Computed values

Calculations on MoSe2 (molybdenum diselenide) (R3m) with HSE06+D3 yield a theoretical bandgap energy of 1.14 eV. As measured, MoSe2 (3-layer polytype, R3m) has an optical gap of 1.51 eV (nanostructure, 2 layers, photoluminescence).
With r²SCAN, we obtain for AgNpSe2 (P21/c) a theoretical bandgap energy of 0.75 eV.
Calculations on LaGaTeO6 (P-31c) with HSE06 yield a theoretical bandgap energy of 5.28 eV.
Calculations on rock-salt lead selenide (Fm-3m) with HSE06 yield a theoretical bandgap energy of 0.77 eV. In experiments on it, the band gap is 0.26 eV (rocksalt, direct).
With DD-RSH-CAM with spin-orbit coupling, we obtain for YAl3O6 (C2/c) a theoretical bandgap energy of 8.04 eV.
With r²SCAN, we obtain for Mg8Ag (I4/mmm) a theoretical bandgap energy of 0.00 eV.
With G0W0 with spin-orbit coupling, we obtain for AgV3O8 (P21/m) a theoretical bandgap energy of 1.82 eV.
With r2SCAN+U+rVV10, we obtain for Tl2CuAsO4 (P21) a theoretical bandgap energy of 1.70 eV.